Q: What does DFT-HSE06 give for LuAl2GaO6 in R3?
A: The calculated electronic band gap is 6.09 eV.

Task: estimate the DFT-PBEsol result for orthorhombic ordered AgCl0.5Br0.5 in Amm2.
Answer: a-axis length 3.829 Å, b lattice parameter 3.751 Å, c-axis length 11.78 Å, crystal density 6.497 g/cm³ and mean nearest-neighbor separation 2.742 Å

Q: What does DFT-PBEsol give for Cu3Al in P4/mmm (-4.5% uniaxial strain along [001])?
A: The frequency of the lowest Γ-point optical mode (negative values denote imaginary frequencies) is 143.7 cm-1.

Q: What does rev-vdW-DF2 give for trigonal ScGe2SbS5 in P3m1?
A: The directionally averaged hole effective mass (harmonic mean) is 1.344 m_0.

Task: estimate the DFT-PBE result for RbGeBr2I in P4/mmm.
Answer: enthalpy of formation -1.08 eV atom⁻¹

Task: estimate the DFT-PBE result for BaO2 in Pnma (at 4.5 GPa).
Answer: V/N 16.0 Å³/atom
In experiments on BaO2 (I4/mmm) at ambient pressure, the volume is 16.52 Å³/atom (diffraction).

Task: estimate the DFT-PBE result for trigonal ordered Sc0.25In0.75N in P3m1 (+1.6% biaxial strain in the (0001) plane, other dimensions held).
Answer: calculated smallest valence-to-conduction band gap at the same k-point 0.575 eV

Q: What does GW (G₀W₀@PBE) give for CsInClBr in P4mm?
A: The calculated electronic band gap is 4.11 eV.

Q: What does DFT-PBEsol give for tetragonal NaLaGe2O6 in I-42m (on the lattice of NaLaSn2O6)?
A: The mean nearest-neighbor separation is 2.142 Å and the average Ge-site bond length (6 nearest neighbors) is 2.026 Å.

Q: What does DFT-PBEsol give for AuBiTe2 in P3m1?
A: The enthalpy of formation is 0.07 eV atom⁻¹.

Q: What does MACE-MPA-0 (machine-learned potential) give for Ga3P2As in I-4m2?
A: The G_VRH is 41.86 GPa, the Hill Young's modulus EH is 106.5 GPa, the elastic tensor component C11 is 139.6 GPa, the elastic tensor component C12 is 36.89 GPa, the elastic tensor component C13 is 57.64 GPa and the elastic tensor component C33 is 116.7 GPa.

Task: estimate the MACE-MPA-0 (machine-learned potential) result for a 2D sheet of GeBi2Te4 (+1.6% biaxial strain in its plane).
Answer: ΔE vs. the undeformed cell 3.244 meV per atom and average in-plane stress σ2D (+ tensile, − compressive) 1.349 N/m

Q: What does MACE-MPA-0 (machine-learned potential) give for monoclinic Pt3NiGeSi3 in Pm (+2.25% shear strain between [001] and [010])?
A: The ΔE vs. the undeformed cell is 1.476 meV per atom and the shear stress component is 1.404 GPa.

Task: estimate the DFT-HSE06 result for B20 osmium monosilicide.
Answer: calculated electronic band gap 1.16 eV
As measured, it has a band gap of 0.34 eV (cubic FeSi type, 300 K).

Task: estimate the PBE+D3(BJ) result for gamma-indium(II) selenide in R3m (-2% uniaxial strain along [0001]).
Answer: frequency of the lowest Γ-point optical mode (negative values denote imaginary frequencies) 40.01 cm-1

Q: What does GLLB-SC give for wurtzite lithium iodide (-2.25% biaxial strain in the (0001) plane)?
A: The electron band mass is 0.35 m_0.

Task: estimate the DFT (LDA) result for trigonal indium gallium aluminum phosphide (In2GaAlP4) in P3m1 (P3m1 order with 20% unlike pairs).
Answer: calculated electronic band gap 0.49 eV
Experimentally, Al0.25Ga0.25In0.5P (alloy, F-43m) has a band gap of 2.25 eV (disordered alloy, at direct-indirect crossover composition).

Task: estimate the DFT-PBE result for a 2D sheet of ordered MoS1.5Te0.5.
Answer: directionally averaged hole effective mass (harmonic mean) 1.401 m_0

Q: What does rVV10 give for hexagonal CdGeSe2 in P-6m2?
A: The a-axis length is 4.230 Å, the c-axis length is 16.28 Å, the crystal density is 4.515 g/cm³ and the mean nearest-neighbor separation is 2.652 Å.

Task: estimate the HSE06@PBE result for pyrochlore indium digermanate.
Answer: calculated electronic band gap 2.68 eV
Experimentally, In2Ge2O7 (C2/m) has a band gap of 4.43 eV.

Q: What does PET-OMat-S (machine-learned potential) give for orthorhombic intermetallic CoAuSn8 in C222?
A: The V/N is 24.5 Å³/atom.

Q: What does DFT-PBEsol give for tetragonal strontium hafnium tin oxide (Sr2HfSnO6) in P4/mmm (started as P4/mmm)?
A: The a-axis length is 4.089 Å, the c-axis length is 8.121 Å, the crystal density is 6.950 g/cm³, the mean nearest-neighbor separation is 2.202 Å and the shortest Sn nearest-neighbor distance is 2.022 Å.

Task: estimate the DFT-PBE result for FeCoB2 in P21/m (-1.5% uniaxial strain along [010]).
Answer: a-axis length 3.976 Å, b lattice parameter 2.964 Å, c-axis length 5.311 Å, crystal density 7.240 g/cm³, mean nearest-neighbor separation 1.954 Å and shortest B–neighbor distance in the first coordination shell 1.794 Å

Q: What does DFT-r2SCAN give for cubic manganese disulphide in Pa-3?
A: The total magnetic moment per atom is 0.33 μ_B/atom.

Task: estimate the optB86b-vdW result for rhombohedral intermetallic CoTi in R-3m.
Answer: density of states within about 0.2 eV of the Fermi energy 1.028 states/eV per atom, Fermi velocity averaged over the Fermi surface 3.735 10⁵ m/s and E − E(CsCl-type) 304.8 meV per atom

Task: estimate the PET-OMat-S (machine-learned potential) result for rhombohedral tantalum tungsten carbide (Ta4WC5) in R-3m.
Answer: V/N 11.1 Å³/atom

Q: What does PBE+D3(BJ) give for hexagonal gold gallium telluride (AuGaTe2) in P-6m2?
A: The enthalpy of formation is 0.12 eV atom⁻¹.

Q: What does PBE+D3(BJ) give for monoclinic In8Te3Se3S2 in Pm (+1% biaxial strain in the (001) plane) (remark: doubtful: the gap is so narrow that the bands may be crossed or inverted)?
A: The calculated electronic band gap is 0.02 eV.

Q: What does DFT-PBE give for Ag2O in Fm-3m?
A: The V/N is 15.9 Å³/atom.
In the lab, Ag2O (Pn-3m) shows a volume of 17.98 Å³/atom (diffraction).

Task: estimate the MACE-MPA-0 (machine-learned potential) result for NbTi3Si2Ge2 in Pmmm (remark: without LO-TO splitting).
Answer: highest phonon wavenumber at q = 0 (without LO–TO splitting) 332 cm-1

Task: estimate the DFT-PBE result for L12 MnPd3 in Pm-3m.
Answer: enthalpy of formation -0.21 eV atom⁻¹

Task: estimate the rev-vdW-DF2 result for cubic intermetallic YLi3 in Fm-3m.
Answer: V/N 23.5 Å³/atom